O₄PtSn (P2/m, No. 10) by AM05 => average volume per atom 11.5 A^3/atom
ScHfRh2 (Fm-3m) by HSE06 => theoretical band gap 0.00 eV
CClN (Pmmn, No. 59), P = 3 GPa by r2SCAN+D3(BJ) => theoretical direct band gap 6.090 eV
NaZr2BiTe2 (R-3m), at 1.5 GPa by PBEsol => average volume per atom 26.4 A^3/atom
GeS2 (I-42d), -1.5% biaxial strain in the (001) plane by LDA (remark: doubtful: it relaxed to a cell whose proportions differ from the given one's by over 8%) => ΔE vs. the undeformed cell 0.473 meV/atom, average of the two in-plane principal stresses (tension taken as positive) -0.256 GPa
In₂Li₂SSe₄Zn (Cm, No. 8) by r²SCAN (remark: without LO-TO splitting) => highest-frequency Γ mode without LO–TO splitting 378 cm⁻¹
B2 FeV, (001) biaxial strain, ε = -3% by LDA (remark: doubtful) => average volume per atom 11.0 A^3/atom [measured: unstrained FeV (Pm-3m): volume = 12.32 Å³/atom (diffraction)]
Pd₂Ta (Immm, No. 71), (001) biaxial strain, ε = +3.6% by r²SCAN (remark: without LO-TO splitting) => highest-frequency Γ mode without LO–TO splitting 206 cm⁻¹
AsCs₈I₂P (C2/m, No. 12) by PBEsol (remark: doubtful: it relaxed to a cell whose proportions differ from the given one's by over 8%) => heat of formation -0.73 eV atom⁻¹
AlIrTiZn (F-43m, No. 216) by rev-vdW-DF2 => theoretical direct band gap 0.873 eV
AlAsIn₄Sb₄ (R3m, No. 160) by PET-MAD-S 1.6 (machine-learned potential) => bulk modulus 47 GPa
Ir₆TaZr (P4/mmm, No. 123) by PET-MAD-S 1.6 (machine-learned potential) => lowest ω_opt(Γ) (< 0 if imaginary) 114.7 cm⁻¹